Simulation summary

When filled skutterudite CeOs4P12 is calculated with revPBE+D3, the single-crystal elastic constant C33 is 378 GPa, the single-crystal elastic constant C44 is 125 GPa and the single-crystal elastic constant C66 is 125 GPa.
We ran vdW-DF3-opt2 on KPb2Cl5 in P21/c (remark: it relaxed far from the starting structure) and found that its single-crystal elastic constant C33 is 39.2 GPa, its single-crystal elastic constant C44 is 13.0 GPa and its single-crystal elastic constant C66 is 16.9 GPa.
We ran r2SCAN+D4 on cubic BP and found that its single-crystal elastic constant C33 is 366 GPa, its single-crystal elastic constant C44 is 201 GPa and its single-crystal elastic constant C66 is 201 GPa. In experiments on it, the C44 is 190 GPa (single crystal, picosecond interferometry at room temperature).
We ran vdW-DF-cx on orthorhombic SbZn in Pbca, no. 61 and found that its single-crystal elastic constant C33 is 96.1 GPa, its single-crystal elastic constant C44 is 18.8 GPa and its single-crystal elastic constant C66 is 33.1 GPa.
When chalcopyrite AgGaSe2 in I-42d is calculated with BEEF-vdW, the single-crystal elastic constant C33 is 53.5 GPa, the single-crystal elastic constant C44 is 19.1 GPa and the single-crystal elastic constant C66 is 22.2 GPa. Experimentally, it has a C33 of 70.7 GPa (inelastic neutron scattering), a C44 of 21.2 GPa (inelastic neutron scattering) and a C66 of 24.7 GPa (inelastic neutron scattering).
We ran GGA-PBEsol on fluorite-type SrCl2 in Fm-3m and found that its single-crystal elastic constant C33 is 73.3 GPa, its single-crystal elastic constant C44 is 10.2 GPa and its single-crystal elastic constant C66 is 10.2 GPa. Experimentally, it has a C44 of 9.72 GPa.
When rutile F2Mg is calculated with AM05, the single-crystal elastic constant C33 is 192 GPa, the single-crystal elastic constant C44 is 51.2 GPa and the single-crystal elastic constant C66 is 89.1 GPa. Experimentally, it has a C33 of 205.3 GPa (298 K, ultrasonic pulse superposition), a C44 of 56.7 GPa (298 K, ultrasonic pulse superposition) and a C66 of 97.8 GPa (single crystal, 298 K, ultrasonic pulse).
When antifluorite BBe2 in Fm-3m, no. 225 is calculated with SCAN, the single-crystal elastic constant C33 is 268 GPa, the single-crystal elastic constant C44 is 141 GPa and the single-crystal elastic constant C66 is 141 GPa.
When zinc-blende AlAs in F-43m is calculated with vdW-DF2, the single-crystal elastic constant C33 is 94.7 GPa, the single-crystal elastic constant C44 is 50.3 GPa and the single-crystal elastic constant C66 is 50.3 GPa. Experiment gives it a C44 of 57 GPa (zincblende, 298 K).
When pyrochlore O7Ti2Yb2 is calculated with revPBE, the single-crystal elastic constant C33 is 294 GPa, the single-crystal elastic constant C44 is 80.2 GPa and the single-crystal elastic constant C66 is 80.2 GPa.
When rock-salt NZr in Fm-3m, no. 225 is calculated with optB88-vdW, the single-crystal elastic constant C33 is 542 GPa, the single-crystal elastic constant C44 is 116 GPa and the single-crystal elastic constant C66 is 116 GPa. Experiment gives it a C44 of 138 GPa (295 K, neutron scattering).
We ran PBE+D3 on stibnite S3Sb2 in Pnma, no. 62 and found that its single-crystal elastic constant C33 is 61.5 GPa, its single-crystal elastic constant C44 is 34.6 GPa and its single-crystal elastic constant C66 is 9.9 GPa.
We ran BEEF-vdW on szomolnokite (FeSO4·H2O) in C2/c and found that its single-crystal elastic constant C33 is 62.2 GPa, its single-crystal elastic constant C44 is 22.1 GPa and its single-crystal elastic constant C66 is 29.6 GPa.
We ran BLYP on cubic GaSb and found that its single-crystal elastic constant C33 is 61.1 GPa, its single-crystal elastic constant C44 is 32.9 GPa and its single-crystal elastic constant C66 is 32.9 GPa. In experiments on it, the C44 is 43.2 GPa (zinc blende, 300 K).
When Ga5Gd3O12 in Ia-3d, no. 230 is calculated with optB88-vdW, the single-crystal elastic constant C33 is 259 GPa, the single-crystal elastic constant C44 is 81.7 GPa and the single-crystal elastic constant C66 is 81.7 GPa. When it is measured, the C44 is 89.7 GPa (garnet, single crystal, 298 K).
We ran HSE06 hybrid DFT on normal spinel Fe2O4Zn and found that its single-crystal elastic constant C33 is 259 GPa, its single-crystal elastic constant C44 is 101 GPa and its single-crystal elastic constant C66 is 101 GPa. In the lab, it shows a C44 of 75.9 GPa (single crystal, 0 K, ultrasound velocity).